DFT results

Calculations on Ti8C5 (R-3m, #166) with r2SCAN meta-GGA yield a volume of 12.4 Å³ per atom.
With HSE06@PBE, we obtain for rocksalt SrSe a calculated band gap of 3.16 eV. Measurements on it find a band gap of 3.81 eV (NaCl structure, 2 K, indirect, X-Gamma).
Calculations on ordered Al0.5Ga0.5N (P3m1, #156) with DFT (PBE) yield a G_VRH of 112.0 GPa, a modulus of elasticity (Hill average) of 279.2 GPa, an elastic tensor component C11 of 348.9 GPa, an elastic tensor component C12 of 119.8 GPa and an elastic tensor component C13 of 86.49 GPa.
Calculations on a sheet of MoO2 with PBE+U yield an IP of 6.67 eV.
Calculations on ScBiO4 (I-4, #82) with DFT (PBEsol) yield a softest optical mode frequency at q = 0 (negative if unstable) of 70.25 cm-1.
Calculations on a two-dimensional (2D) nanosheet of TiSe2 with DFT-LDA yield a DOS near EF (about ±0.2 eV) of 0.303 states/eV per atom.
With DFT (PBE), we obtain for a two-dimensional (2D) nanosheet of MoTe2 (-0.5% biaxial strain in its plane) (remark: without LO-TO splitting) a highest Γ-point phonon frequency of 282 cm-1.
With rSCAN, we obtain for AlB2-type TaB2 (P6/mmm, #191) a volume of 9.1 Å³ per atom. Measurements on TaB2 (P6/mmm) find a volume of 8.81 Å³/atom (diffraction).
Calculations on Hf4S5SeTe2 (P3m1) (at 2 GPa) with rev-vdW-DF2 yield a DOS near EF (about ±0.4 eV) of 0.415 states/eV per atom.
With r2SCAN meta-GGA, we obtain for MnCoPt3Pd3 (P-4m2, #115) a calculated band gap of 0.00 eV.
With PBE+D3(BJ), we obtain for AlB3N4 (Imm2, #44) (at 1 GPa) (remark: doubtful) a mh* (harmonic average over directions) of 1.115 m_0.
Calculations on Hf2TiWN4 (P2/m, #10) with MACE-MPA-0 (machine-learned potential) yield a G_VRH of 105.6 GPa, a modulus of elasticity (Hill average) of 280.4 GPa, an isotropic Poisson ratio (VRH) of 0.328, a polycrystalline longitudinal sound velocity of 5.759 km/s, a shear sound speed (polycrystalline) of 2.914 km/s and a Debye temperature from elastic constants of 440.5 K.
Calculations on a two-dimensional (2D) nanosheet of ZrSSe with r2SCAN+rVV10 (remark: doubtful) yield an EA of 5.23 eV.
Calculations on ScNiP (F-43m) with HSE06 hybrid DFT yield a calculated band gap of 0.91 eV.
With MACE-MPA-0 (machine-learned potential), we obtain for β-quartz SiO2 (+2% biaxial strain in the (10-10) plane) a strain energy of 7.475 meV per atom and an average in-plane stress (tensile positive) of 4.264 GPa.
Calculations on ZrPdTe2S2 (P2/m, #10) with DFT (PBEsol) yield a formation energy of -0.66 eV atom⁻¹.